cubic perovskite F3KZn, +2% axial strain in the [001] direction
functional: HSE06@PBE
calculated min. direct gap: 7.744 eV

Ba3HfO7Ti (space group I4mm, no. 107)
functional: AM05
calculated min. direct gap: 2.016 eV

CdZn3S3Se (space group P3m1)
functional: PBE
calculated min. direct gap: 1.482 eV

Nb2O5 (space group I4/mmm, no. 139)
functional: WC
calculated min. direct gap: 1.003 eV
measured: Nb2O5 (orthorhombic, Pbam): band gap 3.5 eV

GaN3Sc2 (space group P-3m1, no. 164)
functional: HSE03
calculated min. direct gap: 2.292 eV

cubic perovskite BaO3Sn, (110) plane strained biaxially by +1.2%
functional: PBEsol
calculated min. direct gap: 0.953 eV
measured: unstrained BaO3Sn (cubic perovskite, Pm-3m): smallest direct gap 3.57 eV (single crystal, 300 K, STEM-EELS)

w-BN (space group P63mc, no. 186), (10-10) plane strained biaxially by +2%
functional: GW (G₀W₀@PBE)
calculated min. direct gap: 9.903 eV
measured: BN (hexagonal (layered), P63/mmc): smallest direct gap 6.42 eV (film, 300 K, photocurrent excitation spectroscopy)

MoS2Se2W (space group Pm, no. 6)
functional: GW (G₀W₀@PBE)
remark: doubtful
calculated min. direct gap: 1.799 eV
measured: MoS2Se2W (alloy, P63/mmc): optical gap 1.74 eV (nanostructure, UV-Vis absorbance)

ordered GaSe0.75S0.25 (space group P3m1, no. 156)
functional: HSE06
calculated min. direct gap: 1.579 eV

In2GaAl3P6 (space group Cm)
functional: HSE06@PBE
calculated min. direct gap: 2.348 eV

ordered WSe0.5Te1.5 (space group P3m1, no. 156)
functional: HSEsol
calculated min. direct gap: 1.174 eV

As4BaCaMg4 (space group P2/m, no. 10), -2.4% (001) biaxial strain, out-of-plane dimension fixed
functional: PBEsol
calculated min. direct gap: 1.111 eV

layered hexagonal AlN (space group P63/mmc, no. 194)
functional: HSE06@PBE
calculated min. direct gap: 4.517 eV
measured: AlN (F-43m): smallest direct gap 5.93 eV (film, spectroscopic ellipsometry)

BrNZr, two-dimensional (2D) nanosheet, ε_biax = -1% in plane
functional: LDA
calculated min. direct gap: 1.862 eV

β-SSn
functional: PBE0@PBE
remark: doubtful
calculated min. direct gap: 1.964 eV
measured: SSn (orthorhombic, Pnma): smallest direct gap 1.3 eV (approximate)

ordered Sn0.5Si0.5O2 (space group I41md, no. 109), using the GeSiO4 cell parameters
functional: r2SCAN0
calculated min. direct gap: 7.687 eV

HfO4Si (space group Cmmm, no. 65)
functional: GW (G₀W₀@PBEsol)
calculated min. direct gap: 3.754 eV

ordered CdS0.5Se0.5 (space group P-4m2, no. 115)
functional: HSE06
calculated min. direct gap: 1.808 eV

Ba4O9Ta2 (space group P63/m, no. 176)
functional: HSEsol
calculated min. direct gap: 5.641 eV

HfSnO4 (space group Pmmn), at 8 GPa
functional: PBE0@PBE
calculated min. direct gap: 4.543 eV

Bi2S3, two-dimensional (2D) nanosheet
functional: SCAN
calculated min. direct gap: 1.646 eV

GaGeTe, sheet
functional: HSE06+D3(BJ)
calculated min. direct gap: 1.447 eV

N2SiZn (space group R3m, no. 160)
functional: PBEsol
calculated min. direct gap: 0.728 eV

Al4Cl3N3, two-dimensional (2D) nanosheet
functional: HSE06@PBE
calculated min. direct gap: 4.626 eV